| formula | space group | system | theory | remark | result | expt. |
|---|---|---|---|---|---|---|
| Sc2Zr3Co13 | No. 156 | - | DFT (LDA) | the magnetic order is undecided | largest atomic moment 1.53 μB; magnetisation 0.00 T; size of the spin polarisation at Fermi level 0.0 %; lead of parallel spins over the best other order -1 meV per magnetic atom | - |
| scheelite-type CaZnF4 | - | - | r²SCAN0 | - | volume 12.5 Å³ per atom | volume = 13.00 Å³/atom (diffraction) |
| CaRu4Zn2Ge2 | I4/mmm | - | DFT-r2SCAN | - | largest atomic moment 0.78 μB; magnetisation 0.28 T; size of the spin polarisation at Fermi level 57 %; lead of parallel spins over the best other order 0.0 meV per magnetic atom | - |
| MoCl3·H2O | No. 2 | - | DFT-PBE | - | volume 20.2 Å³ per atom | - |
| Ruddlesden–Popper Cs2PbI2Cl2 | - | - | DFT-HSE06 | - | formation energy -1.55 eV per atom | - |
| LaEuO2Se | No. 63 | - | DFT-PBE | - | magnetic moment 1.20 μB per atom | - |
| BaPdHgPb2 | No. 129 | - | DFT-r2SCAN | - | volume 28.6 Å³ per atom | - |
| quaternary Heusler MnFeCoSi | - | - | r²SCAN+rVV10 | - | magnetic moment 1.00 μB per atom | saturation moment per atom = 1.025 μB (5 K, SQUID magnetometry) |
| KRaTeF | No. 129 | - | DFT-HSE06 | - | volume 32.8 Å³ per atom | - |
| Pd2PbSb | No. 187 | - | DFT (LDA) | - | volume 20.2 Å³ per atom | - |
| half-Heusler LiCdP | No. 216 | - | DFT-r2SCAN | - | bulk modulus 59 GPa | - |
| Cr2SbAsO6 | Pmc21 | - | DFT-r2SCAN | - | density 6.00 g/cm³; energy above competing phases 202 meV/atom; cohesive energy 4.64 eV/atom | - |
| CmTlPb2Po4 | No. 139 | - | DFT-r2SCAN | - | volume 37.2 Å³ per atom | - |
| Co3Be4P | No. 166 | - | DFT-r2SCAN | - | density 5.80 g/cm³; energy above competing phases 87 meV/atom; cohesive energy 4.34 eV/atom; states at Fermi level 0.33 per eV per atom | - |
| NaLi(BF4)2 | No. 8 | non-spin-polarized | DFT-PBE | - | volume 12.9 Å³ per atom | - |
| ZrCrGe | Pnma | - | DFT-PBE | - | density 7.14 g/cm³; energy above competing phases 53 meV/atom; cohesive energy 5.17 eV/atom; states at Fermi level 0.67 per eV per atom | - |
| Li3SbS3 | R3c | - | DFT-HSE06 | - | computed band gap 3.31 eV | - |
| YbAuAs | No. 186 | non-spin-polarized | DFT-r2SCAN | - | volume 21.6 Å³ per atom | - |
| EuPdGe | No. 14 | - | DFT-r2SCAN | - | largest atomic moment 6.77 μB; magnetisation 1.23 T; size of the spin polarisation at Fermi level 50 %; lead of parallel spins over the best other order 2 meV per magnetic atom | - |
| Nb8C4Te7 | No. 156 | - | DFT-PBE | - | formation energy -0.49 eV per atom | - |
| MgFeCrO4 | No. 36 | - | DFT-r2SCAN | - | formation energy -2.28 eV per atom | - |
| pyrite-type MnSe2 | Pa-3 | - | DFT-r2SCAN | - | largest atomic moment 4.35 μB; magnetisation 0.00 T; lead of parallel spins over the best other order -103 meV per magnetic atom | ordered moment = 5 μB (cubic, for Mn, 4.2 K); MnSe2 (P-3m1): saturation moment per atom = 1.3 μB (monolayer, film, approximate, MBE-grown on GaSe-seeded GaAs) |
| monoclinic FeNbO4 | P2/c | - | r²SCAN+U | - | formation energy -2.47 eV per atom | - |
| Rb2(OH)Cl | No. 11 | - | G0W0@r²SCAN | - | computed excess of the least direct gap over the band gap by G0W0, before the exciton 0.05 eV | - |
| Pb3ZrTi2O9 | No. 25 | - | DFT-r2SCAN | - | magnetic moment 0.00 μB per atom | - |
| MoSbSe2 | P3m1 | - | DFT-HSE06 | - | computed band gap 1.64 eV | - |
| RbNa3Pt2C4 | No. 11 | - | r²SCAN+rVV10 | - | formation energy -0.09 eV per atom | - |
| NaAuCO3 | Pnma | - | DFT-r2SCAN | - | formation energy -1.29 eV per atom | - |
| Mn2Sc7S10 | No. 12 | - | DFT-r2SCAN | - | largest atomic moment 4.20 μB; magnetisation 0.00 T; size of the spin polarisation at Fermi level 0.0 %; lead of parallel spins over the best other order -8 meV per magnetic atom | - |
| Mg3Ag8Ga5 | No. 65 | - | DFT-r2SCAN | - | magnetic moment 0.00 μB per atom | - |
| orthorhombic chromium mononitride | No. 59 | - | DFT-PBE | - | volume 8.8 Å³ per atom | CrN (Fm-3m): volume = 8.92 Å³/atom (diffraction) |
| NaInTe2 | No. 122 | - | DFT-HSE06 | - | computed band gap 2.12 eV | - |